compound	symmetry	case	theory	result	experimental value
CCeCr2Si2	P4/mmm, No. 123	-	DFT-r2SCAN	average volume per atom 14 Å³ per atom	volume 14.20 Å³/atom (diffraction)
PdSb3	Im-3, No. 204	-	DFT-r2SCAN	elastic shear modulus 30 GPa; Young's modulus E 79 GPa	-
La3ZnO	Imma	(110) surface	r²SCAN+rVV10	surface energy γ 1.1 J/m²	-
Ca5N5Ta	Pbcm, No. 57	-	DFT-r2SCAN	density 4.20 g/cm3; E_compound − E_competing phases -71 meV/atom; cohesive energy of the solid 5.16 eV per atom	-
As16S17(10-1) slab	P2, No. 3	-	r²SCAN+rVV10	surface energy γ 0.2 J/m²	-
DyLiO2	Pnma, No. 62	-	r²SCAN0, of the electrons alone, at long wavelengths	linear birefringence 0.094; RI 1.804	-
Ba2CuO3	Immm, No. 71	-	r²SCAN+rVV10	density 6.37 g/cm3; E_compound − E_competing phases -36 meV/atom; cohesive energy of the solid 5.11 eV per atom	-
Ca2Cu15Li2	R-3m, No. 166	start: PBEsol	G₀W₀@PBEsol	G_0W_0(PBEsol) QP spectral weight Z at the Fermi energy 0.7; G0W0/PBEsol relative band narrowing at EF -2 %; G0W0 occupied bandwidth (PBEsol starting point) 8.52 eV	-